[r²SCAN+U+rVV10] RaMnO₄B [Pnma, no. 62]: average volume per atom = 13.1 Å³ per atom
[r²SCAN+rVV10] scandium thiophosphate [C2/m, no. 12]: total magnetic moment per atom = 0.00 μ_B/atom
[r2SCAN] sodium beryllium borate fluoride [C2, no. 5]: average volume per atom = 10.1 Å³ per atom
[r2SCAN] divanadium pentoxide [I2₁3, no. 199]: average volume per atom = 19.7 Å³ per atom [lab value: V2O5 (Pmmn): volume = 12.91 Å³/atom (diffraction)]
[HSE06] KUO3 [Pm-3m]: ΔEf = -3.17 eV atom⁻¹ [lab value: formation enthalpy = -1522.9 kJ/mol (powder, 298.15 K, solution calorimetry)]
[HSE06] Lu₂CaO₂F₄ [P1̄, no. 2]: ΔEf = -3.86 eV atom⁻¹
[r²SCAN+U] TiMnLa₂O₆ [Fm3̄m, no. 225]: average volume per atom = 12.6 Å³ per atom
[r²SCAN+rVV10] VNiRb₂Cl₆ [Fm3̄m, no. 225]: ΔEf = -1.79 eV atom⁻¹
[PBE] Cs3TeI [Pnma]: ρ = 3.65 g/cm3, ΔE vs. competing phases = 46 meV atom⁻¹, cohesive energy = 2.38 eV atom⁻¹
[r2SCAN] Be₁₇Mn₂ [R3̄m, no. 166]: ΔEf = -0.09 eV atom⁻¹
[r2SCAN] BiPbCs [Imm2, no. 44]: calculated band gap Eg = 0.63 eV
[r2SCAN] WCeC₂ [Pnma, no. 62]: total magnetic moment per atom = 0.00 μ_B/atom
[r2SCAN] Lu7AlC2 [Fm-3m]: maximum on-site magnetic moment = 0.62 Bohr magnetons, saturation magnetization = 0.19 T, magnitude of the spin polarisation P at the Fermi energy = 39 %, energy gain of the FM state over the most stable alternative spin configuration = 17 meV per magnetic atom
[PBE0] rubidium hexafluorobismuthate [P4₂/m, no. 84]: total magnetic moment per atom = 0.00 μ_B/atom
[HSE06] TiMn₂Mg₄O₈ [I4/mmm, no. 139]: calculated minimum direct energy gap = 3.25 eV, ρ = 4.04 g/cm3
[r²SCAN+U] Fe₂NiLi₂O₅ [Cmcm, no. 63]: ρ = 4.92 g/cm3, ΔE vs. competing phases = 13 meV atom⁻¹
[PBE] Cs3NaPb4 [Cmcm]: total magnetic moment per atom = 0.00 μ_B/atom
[r2SCAN] InYBa₂O₅ [Ima2, no. 46]: ΔEf = -2.86 eV atom⁻¹
[r²SCAN+U] strontium cobalt tungstate [P1̄, no. 2]: total magnetic moment per atom = 0.00 μ_B/atom
[r2SCAN] CrLi₂O₃ [Fddd, no. 70]: total magnetic moment per atom = 0.00 μ_B/atom
[PBEsol] Sn₂AuCu [P3̄m1, no. 164]: calculated band gap Eg = 0.00 eV
[DD-r²SCANH with spin-orbit coupling] RuIn3 [P42/mnm]: calculated band gap Eg = 0.55 eV
[r²SCAN+rVV10] TaInS₃I [Pca2₁, no. 29]: average volume per atom = 27.8 Å³ per atom
[r2SCAN] HfNb2Si [I-4]: average volume per atom = 17.9 Å³ per atom
[r2SCAN] AlCuNa₂P₂ [P4̄m2, no. 115]: average volume per atom = 17.8 Å³ per atom
[r2SCAN] HgCuLi₄O₄ [Pmm2, no. 25]: ΔEf = -1.40 eV atom⁻¹
[r2SCAN] Os3As2P4 [P2/m]: shear modulus G = 157 GPa, Young's modulus = 375 GPa
[PBE] CoFeZr₂Sb₂ [P4̄m2, no. 115]: ρ = 7.80 g/cm3, ΔE vs. competing phases = -84 meV atom⁻¹, cohesive energy = 5.21 eV atom⁻¹, electronic density of states at the Fermi level N(EF) = 0.57 per eV per atom
[HSE06] Tl₈Rb₂S₅ [C2/m, no. 12]: calculated band gap Eg = 1.37 eV
[HSE06] CuB₂AsS₂ [I4̄m2, no. 119]: calculated band gap Eg = 1.06 eV
[r2SCAN] LiCuFe2Te4 [I-42m]: ρ = 5.34 g/cm3, ΔE vs. competing phases = 57 meV atom⁻¹, cohesive energy = 3.27 eV atom⁻¹
[r²SCAN+rVV10] V2C [P-3m1]: ΔEf = -0.58 eV atom⁻¹ [lab value: V2C (phase not stated): formation enthalpy = -147.5 kJ/mol (298 K)]